CAM-B3LYP predicts that KNaOsCl6 [P312] (remark: doubtful) has a computed widest DOS gap near the Fermi level E_F of 4.695 eV and a computed occupied-unoccupied gap of 4.695 eV. DD-RSH-CAM predicts that substitutional rhenium on the niobium site in Ba3SrNb2O9 [P-3m1] (x_Re = 25%) (remark: doubtful) has a computed widest DOS gap near the Fermi level E_F of 2.093 eV. r2SCAN predicts that a neutral Al vacancy (site 1 of 2) in In5GaAl2As8 [Pm] (32-atom cell) (remark: doubtful: the moment doesn't fit the electron count, so bands are partly filled on this k-mesh) has a computed widest DOS gap near the Fermi level E_F of 0.480 eV and a computed occupied-unoccupied gap of 0.000 eV. HSE06 predicts that a two-dimensional crystal of TeSe2 has a computed widest DOS gap near the Fermi level E_F of 0.921 eV and a computed occupied-unoccupied gap of 0.921 eV. mBJ gives P substituting for Te in Na3TeH [P63/mmc] (1 in 6) a computed widest DOS gap near the Fermi level E_F of 3.028 eV and a computed occupied-unoccupied gap of 0.000 eV. HSE06 predicts that substitutional arsenic on the oxygen site in Li2O [Pnma] (on 1 of 16 sublattice sites) has a computed widest DOS gap near the Fermi level E_F of 3.748 eV, a computed occupied-unoccupied gap of 1.581 eV, a net spin magnetisation per cell of 1 μ_B and a largest atomic spin magnetic moment of 0.361 μ_B. In the lab, undoped Li2O (Fm-3m) shows a band gap of 8.0 eV (single crystal). r2SCAN predicts that a neutral vacancy on the aluminum sublattice (next to 4 As) in GaAlAsSb [P-4m2] (32-atom supercell) has a computed widest DOS gap near the Fermi level E_F of 0.655 eV and a computed occupied-unoccupied gap of 0.000 eV. r2SCAN predicts that substitutional sulfur on the bromine site in K3F2Br [Immm] (on 1 of 5 sublattice sites) has a computed widest DOS gap near the Fermi level E_F of 3.475 eV and a computed occupied-unoccupied gap of 0.963 eV. HSE06 predicts that Ag2InBSe4 [I-4] has a computed widest DOS gap near the Fermi level E_F of 1.516 eV and a computed occupied-unoccupied gap of 1.516 eV. HSE06 gives substitutional scandium on the aluminum site in chalcopyrite AgAlS2 (x_Sc = 6.25%) a computed widest DOS gap near the Fermi level E_F of 3.122 eV and a computed occupied-unoccupied gap of 3.122 eV. Measurements on undoped AgAlS2 (chalcopyrite, I-42d) find a band gap of 3.13 eV. DD-r2SCANH gives a neutral vacancy on the nitrogen sublattice (next to 1 Si) in Mg2SnSiN4 [P2221] (32-atom supercell) a computed widest DOS gap near the Fermi level E_F of 1.750 eV, a computed occupied-unoccupied gap of 1.442 eV, a net spin magnetisation per cell of 1 μ_B and a largest atomic spin magnetic moment of 0.104 μ_B. optB86b-vdW gives substitutional carbon on the selenium site (site 1 of 2) in epsilon-GaSe (on 1 of 16 sublattice sites) a computed widest DOS gap near the Fermi level E_F of 0.544 eV and a computed occupied-unoccupied gap of 0.245 eV. Measurements on undoped GaSe (P-6m2) find a band gap of 1.94 eV (band-edge photoluminescence peak). r2SCAN predicts that substitutional antimony on the cadmium site in CdCr2S4 [I41/amd] (on 1 of 4 sublattice sites) has a computed widest DOS gap near the Fermi level E_F of 0.439 eV and a computed occupied-unoccupied gap of 0.000 eV. As measured, undoped CdCr2S4 (spinel, Fd-3m) has an optical gap of 1.6 eV (298 K). r2SCAN+D3(BJ)-ATM gives W2Mo2S5Se3 [Cm] a computed widest DOS gap near the Fermi level E_F of 0.905 eV and a computed occupied-unoccupied gap of 0.905 eV. HSEsol gives substitutional bismuth on the tellurium site (next to 3 Ba, 2 Ca and 1 Sr) in Ba2SrCaTe4 [P2/m] (on 1 of 16 sublattice sites) a computed widest DOS gap near the Fermi level E_F of 0.915 eV, a computed occupied-unoccupied gap of 0.646 eV, a net spin magnetisation per cell of 1 μ_B and a largest atomic spin magnetic moment of 0.488 μ_B. HSE06 predicts that substitutional carbon on the nitrogen site (site 3 of 7) in Y3Sc4N7 [Imm2] (on 1 of 14 sublattice sites) has a computed widest DOS gap near the Fermi level E_F of 0.513 eV and a computed occupied-unoccupied gap of 0.000 eV.